Calculated properties

Within SCAN, MgCdZn₄O₆ (P3m1, trigonal) is found to have a reciprocal of the direction-averaged inverse hole effective mass of 0.790 m_e. MgHg₃Te₄ (R3m, rhombohedral) was studied in OFR2, where its formation energy from the elements equals -0.35 eV/atom. FeRh₂Ga (P4/mmm, tetragonal) was studied in GGA-PBEsol, where its average DOS within approximately ±0.2 eV of the Fermi level equals 0.740 states/eV per atom, its mean Fermi velocity ⟨vF⟩ equals 2.729 10⁵ m/s, its electron spin polarization in an energy window around EF equals -74.57 %, its VRH shear modulus G equals 71.99 GPa, its aggregate Young's modulus Y (VRH) equals 194.7 GPa and its elastic constant C11 equals 253.7 GPa. Pd5Ag2Te (I4mm) (+2.4% uniaxial strain along [001]) was studied in rSCAN, where its average DOS within approximately ±0.2 eV of the Fermi level equals 0.430 states/eV per atom. PbSnTe₂ (Pmmm, orthorhombic) was studied in AM05+SOC (remark: doubtful: it includes the strain energy of another functional's geometry), where its energy difference ΔE with respect to the Pmm2 ordered configuration equals 0.671 meV per atom. TaRuCo₂ (I4/mmm, tetragonal) (-0.8% biaxial strain in the (001) plane) was studied in r²SCAN, where its atomic volume equals 12.6 A^3/atom. CaTeF₆ (C2/m, monoclinic) was studied in PET-MAD-S 1.6 (machine-learned potential), where its formation energy from the elements equals -2.89 eV/atom. Within TM, ZrFe₅B₂ (Immm, orthorhombic) (no spin) is found to have an average DOS within approximately ±0.2 eV of the Fermi level of 1.578 states/eV per atom. Within PET-OMat-S (machine-learned potential), MnPd₂Ni (P4/mmm, tetragonal) (remark: not the ground state) is found to have a formation energy from the elements of -0.09 eV/atom. Within HSE, Fe3Ir (P4/mmm) (remark: doubtful: it includes the strain energy of another functional's geometry) is found to have a formation energy from the elements of -0.27 eV/atom. Within LDA, B2 PdCu (Pm-3m) is found to have an elastic constant C44 of 117.1 GPa and a VRH Poisson's ratio of 0.374. Y2ZnSb4 (P-4m2) was studied in HSE (remark: doubtful: it includes the strain energy of another functional's geometry), where its formation energy from the elements equals -0.80 eV/atom. Within MACE-MPA-0 (machine-learned potential), BaSe2S (P-421m) is found to have a B0 of 29 GPa. Within GGA-PBEsol, Mg₄AuCu₂Ga (R-3m, rhombohedral) is found to have a lowest optical phonon frequency at Γ (imaginary shown as negative) of 55.20 1/cm. Within mBEEF, Hf₅Si₃ (P6₃/mcm, hexagonal) is found to have an average DOS within approximately ±0.4 eV of the Fermi level of 0.439 states/eV per atom. TlLaIn₂Cl₆ (R3, rhombohedral) was studied in GGA-PBEsol (remark: doubtful), where its reciprocal of the direction-averaged inverse hole effective mass equals 2.233 m_e and its longitudinal sound velocity vl (polycrystalline) equals 2.155 km s⁻¹. C₆H₁₂AgN₂O₈ (P-1, triclinic) (at 8 GPa) was studied in HSE06+D3(BJ), where its computed energy gap equals 0.00 eV. MgCdRh₈Zn₄Si₂ (I4/mmm, tetragonal) (+1.5% shear strain between [001] and [100]) was studied in r²SCAN, where its mean nearest-neighbour (NN) spacing equals 2.552 Å, its min. Rh–1NN distance equals 2.511 Å and its longest Rh–neighbour distance in the first coordination sphere equals 3.003 Å. Within r²SCAN, HgInAsS (R3m, rhombohedral) is found to have a formation energy from the elements of -0.36 eV/atom. γ-MoC (P-6m2) (+0.75% biaxial strain in the (0001) plane) was studied in GGA-PBEsol, where its atomic volume equals 10.3 A^3/atom. Within GGA-PBEsol, rock-salt hafnium monocarbide (Fm-3m, cubic) is found to have an average DOS within approximately ±0.2 eV of the Fermi level of 0.142 states/eV per atom, a VRH shear modulus G of 194.5 GPa, an aggregate Young's modulus Y (VRH) of 465.0 GPa, an elastic constant C11 of 553.6 GPa, an elastic constant C12 of 104.9 GPa and an elastic constant C44 of 176.8 GPa. When it is measured, the shear modulus is 193 GPa (polycrystal, 298 K, C/Hf 0.967, adjusted to zero porosity), the Young's modulus is 428 GPa (nanoindentation), the C11 is 500 GPa, the C12 is 114 GPa (B1 NaCl, 298 K) and the C44 is 180 GPa (B1 NaCl, 298 K). Within HSE, MgTiSi₂O₇ (C2, monoclinic) is found to have an optical absorption threshold at 10 per micron of 5.210 eV, a 589 nm reflectivity of 8.656 %, a refractive index n (λ = 589 nm) of 1.834, an extinction coefficient at 589 nm of 0.000, a refractive index n (λ = 193 nm) of 1.823 and an extinction coefficient at 193 nm of 0.663. V2Pd (Fmmm) was studied in WC, where its average DOS within approximately ±0.4 eV of the Fermi level equals 1.065 states/eV per atom. Sc₂SiSe (R-3m, rhombohedral) was studied in HSEsol+SOC, where its average DOS within approximately ±0.2 eV of the Fermi level equals 0.152 states/eV per atom and its mean Fermi velocity ⟨vF⟩ equals 6.560 10⁵ m/s.